First-principles data

Pd<sub>3</sub>W (No. 139) / DFT (r2SCAN) / elastic shear modulus: 98 GPa / tensile modulus: 259 GPa
liberite (BeLi<sub>2</sub>SiO<sub>4</sub>) / DFT (r2SCAN) / elastic shear modulus: 79 GPa / tensile modulus: 193 GPa
BaY2Se4 (Pnma) / DFT (r2SCAN) / elastic shear modulus: 29 GPa / tensile modulus: 74 GPa
CuCoZr (No. 63) / DFT (r2SCAN) / elastic shear modulus: 57 GPa / tensile modulus: 154 GPa
Hg2TeSe (R3m) / r²SCAN+rVV10 / elastic shear modulus: 12 GPa / tensile modulus: 33 GPa
Hf<sub>2</sub>Y<sub>2</sub>N<sub>3</sub> (No. 166) / DFT (r2SCAN) / elastic shear modulus: 128 GPa / tensile modulus: 310 GPa
In<sub>9</sub>Ni<sub>2</sub>K (No. 191) / r²SCAN+rVV10 / elastic shear modulus: 26 GPa / tensile modulus: 67 GPa
Hg3Cd8MnTe12 (P1) / r²SCAN+rVV10 / elastic shear modulus: 13 GPa / tensile modulus: 36 GPa
Pt<sub>2</sub>TiMg (No. 225) / DFT (r2SCAN) / elastic shear modulus: 31 GPa / tensile modulus: 89 GPa
Au<sub>3</sub>K<sub>3</sub>I<sub>8</sub> (No. 15) / r²SCAN+rVV10 / elastic shear modulus: 4 GPa / tensile modulus: 12 GPa
V<sub>3</sub>Ta<sub>2</sub>Si (No. 194) / DFT (PBEsol) / elastic shear modulus: 82 GPa / tensile modulus: 217 GPa
Al<sub>5</sub>Pd<sub>3</sub>Pr<sub>2</sub> (No. 72) / DFT (r2SCAN) / elastic shear modulus: 40 GPa / tensile modulus: 107 GPa
CuCrP2S6 (P21/c) / r²SCAN+rVV10 / elastic shear modulus: 23 GPa / tensile modulus: 57 GPa
ZnTi<sub>2</sub>N (No. 63) / DFT (r2SCAN) / elastic shear modulus: 111 GPa / tensile modulus: 272 GPa
KAu2Cd3 (P6/mmm) / DFT (r2SCAN) / elastic shear modulus: 17 GPa / tensile modulus: 44 GPa
C15 Al<sub>2</sub>Sc (No. 227) / DFT (r2SCAN) / elastic shear modulus: 80 GPa / tensile modulus: 187 GPa
Ir<sub>6</sub>ScSi<sub>4</sub> (No. 187) / DFT (r2SCAN) / elastic shear modulus: 108 GPa / tensile modulus: 286 GPa
Ni<sub>2</sub>BiNa<sub>3</sub>O<sub>6</sub> (No. 12) / DFT (r2SCAN) / elastic shear modulus: 69 GPa / tensile modulus: 171 GPa
PdZn<sub>15</sub>O<sub>16</sub> (No. 1) / DFT (r2SCAN) / elastic shear modulus: 37 GPa / tensile modulus: 102 GPa
Rh<sub>3</sub>Ru<sub>4</sub> (No. 176) / DFT (r2SCAN) / elastic shear modulus: 159 GPa / tensile modulus: 407 GPa
RhSrSi (No. 129) / DFT (r2SCAN) / elastic shear modulus: 32 GPa / tensile modulus: 76 GPa
Zn<sub>2</sub>CdSe<sub>3</sub> (No. 9) / r²SCAN+rVV10 / elastic shear modulus: 23 GPa / tensile modulus: 62 GPa
Zr2Ga (I4/mcm) / DFT (r2SCAN) / elastic shear modulus: 58 GPa / tensile modulus: 149 GPa
Dy2FeN3 (Immm) / r²SCAN+U / elastic shear modulus: 122 GPa / tensile modulus: 299 GPa
Ni<sub>3</sub>La<sub>4</sub>Ge (No. 25) / DFT (r2SCAN) / elastic shear modulus: 16 GPa / tensile modulus: 45 GPa
Mn<sub>2</sub>TeO<sub>6</sub> (No. 136) / r²SCAN+U / elastic shear modulus: 74 GPa / tensile modulus: 195 GPa
AgGd<sub>2</sub>Si<sub>3</sub> (No. 44) / r²SCAN+rVV10 / elastic shear modulus: 57 GPa / tensile modulus: 145 GPa
MoTa<sub>7</sub> (No. 229) / DFT (r2SCAN) / elastic shear modulus: 66 GPa / tensile modulus: 180 GPa
Ba16Sc7ZrMo8O48 (I4/mmm) / r²SCAN+U / elastic shear modulus: 91 GPa / tensile modulus: 229 GPa
Co<sub>2</sub>La<sub>2</sub>Te (No. 194) / DFT (r2SCAN) / elastic shear modulus: 30 GPa / tensile modulus: 77 GPa
B2 RuAl (Pm-3m) / DFT (r2SCAN) / elastic shear modulus: 117 GPa / tensile modulus: 299 GPa; vs experimental value: shear modulus = 106 GPa (polycrystal, experimental column of Table 8), Young's modulus = 271 GPa (polycrystal, experimental column of Table 8)
La2MgMnO6 (P21/c) / r²SCAN+U / elastic shear modulus: 90 GPa / tensile modulus: 227 GPa